{"formula": "BaSr2Zr3O9", "sg": "P-3m1", "xc": "MACE-MPA-0+D3(BJ) (machine-learned potential)", "volume [Å³ per atom]": 14.8}
{"formula": "NbSSe", "sg": "R3m", "case": "-1.6% biaxial strain in the (0001) plane", "xc": "PBE+D3(BJ)", "lattice constant a [Å]": 3.306, "lattice constant c [Å]": 18.19, "density [g/cm³]": 5.902, "mean distance to the nearest neighbour [Å]": 2.494, "shortest distance from S to its first shell of neighbours [Å]": 2.445, "longest distance from S to its first shell of neighbours [Å]": 2.445}
{"formula": "CuBiS2", "sg": "I-42d", "measured": "CuBiS2 (Pnma): band gap 1.65 eV (approximate value)", "xc": "r²SCAN", "theoretical band gap [eV]": 0.34}
{"formula": "3R-MoS2", "sg": "R3m", "xc": "LDA", "theoretical band gap [eV]": 0.69}
{"formula": "WMoS4", "case": "sheet, +2% uniaxial strain along a shortest lattice vector", "xc": "GFN1-xTB (tight binding)", "energy relative to the unstrained cell [meV/atom]": 3.443, "uniaxial stress, positive in tension [N/m]": 1.770}
{"formula": "Ba2LaNbO6", "sg": "P4/mmm", "measured": "Ba2LaNbO6 (C2/m): volume 15.61 Å³/atom (300 K, diffraction)", "xc": "PBE", "volume [Å³ per atom]": 17.0}
{"formula": "HfGeO4", "sg": "P-4m2", "xc": "PBEsol", "mean electron mass [electron masses]": 0.24}
{"formula": "BiInSe3", "case": "two-dimensional structure", "xc": "LDA", "theoretical band gap [eV]": 0.57}
{"formula": "NbMoNi4Al2", "sg": "P4/mmm", "xc": "AM05", "density of states within about 0.2 eV of the Fermi level [states/eV per atom]": 0.624}
{"formula": "sudburyite (PdSb)", "sg": "P63/mmc", "case": "at 1 GPa", "xc": "PBEsol", "density of states within about 0.2 eV of the Fermi level [states/eV per atom]": 0.457, "mean Fermi velocity [10⁵ m/s]": 7.588, "Drude plasma energy (mean over directions) [eV]": 6.763, "Drude plasma energy (in the basal plane) [eV]": 6.821, "Drude plasma energy (along c) [eV]": 6.647, "resistivity times mean free path, ρλ (mean over directions) [10⁻¹⁶ Ω m²]": 10.24}
{"formula": "K2TaNbO6", "sg": "R3m", "case": "-2.25% biaxial strain in the (0001) plane", "xc": "LDA", "energy relative to the unstrained cell [meV/atom]": 14.35, "mean in-plane stress, positive in tension [GPa]": -8.322}
{"formula": "TiNiSi", "sg": "F-43m", "case": "+0.8% uniaxial strain along [111]", "measured": "unstrained TiNiSi (Pnma): volume 13.19 Å³/atom (diffraction)", "xc": "PBE", "volume [Å³ per atom]": 14.5}
{"formula": "MgZnO2", "sg": "P4/mmm", "case": "+2% uniaxial strain along [100]", "measured": "MgZnO2 (alloy, P63mc): band gap 4.5 eV (film)", "xc": "HSE06", "theoretical smallest direct gap [eV]": 4.782}
{"formula": "rock-salt LiCl", "sg": "Fm-3m", "measured": "band gap 9.4 eV", "xc": "GW (G0W0@PBE)", "theoretical band gap [eV]": 9.10}
{"formula": "TiSn3S8", "case": "sheet", "xc": "rSCAN", "hole mass (harmonic mean over directions) [m_e]": 0.345}
{"formula": "MgCd2Hg3Se6", "sg": "P3m1", "xc": "SevenNet-l3i5 (machine-learned potential)", "bulk modulus [GPa]": 43}
{"formula": "Bi2Sb4Te9", "sg": "P-3m1", "case": "-3% biaxial strain in the (0001) plane", "xc": "r2SCAN+D3(BJ)", "lattice constant a [Å]": 4.186, "lattice constant c [Å]": 32.15, "density [g/cm³]": 6.991, "mean distance to the nearest neighbour [Å]": 3.026, "shortest distance from Te to its first shell of neighbours [Å]": 2.975, "longest distance from Te to its first shell of neighbours [Å]": 3.218}
{"formula": "LuScAl2O6", "sg": "P4/mmm", "xc": "PBEsol", "volume [Å³ per atom]": 9.6}
{"formula": "rock-salt CrN", "measured": "Young's modulus 400 GPa (B1-NaCl); CrN (Fm-3m): C11 540 GPa (film, X-ray diffraction strain analysis of a polycrystalline coating)", "xc": "RPBE", "remark": "not the ground state", "density of states within about 0.2 eV of the Fermi level [states/eV per atom]": 0.960, "mean Fermi velocity [10⁵ m/s]": 2.181, "spin polarisation near the Fermi level [%]": 75.74, "shear modulus (Hill average) [GPa]": 115.7, "Young's modulus (Hill average) [GPa]": 292.5, "elastic constant C11 [GPa]": 376.1}
{"formula": "InGaO3", "sg": "R3c", "measured": "InGaO3 (β-Ga2O3 type, C2/m): band gap 3.3 eV (approximate)", "xc": "HSE06@PBE", "theoretical smallest direct gap [eV]": 3.608}
{"formula": "Cs", "sg": "P63/mmc", "measured": "Cs (Im-3m): volume 111.66 Å³/atom (78 K, diffraction)", "xc": "PBE+D3(BJ)", "volume [Å³ per atom]": 116.8}
{"formula": "Ti2CoCuSn2", "sg": "P3m1", "xc": "PET-OMat-S (machine-learned potential)", "bulk modulus [GPa]": 105}
{"formula": "beta-NiGa", "measured": "volume 12.09 Å³/atom (diffraction)", "xc": "PBEsol", "volume [Å³ per atom]": 12.0}
{"formula": "TiOsP", "sg": "P-62m", "measured": "a = 6.285, c = 3.625 Å (powder X-ray diffraction)", "xc": "PBEsol", "lattice constant a [Å]": 6.217, "lattice constant c [Å]": 3.680, "density [g/cm³]": 10.88, "mean distance to the nearest neighbour [Å]": 2.445}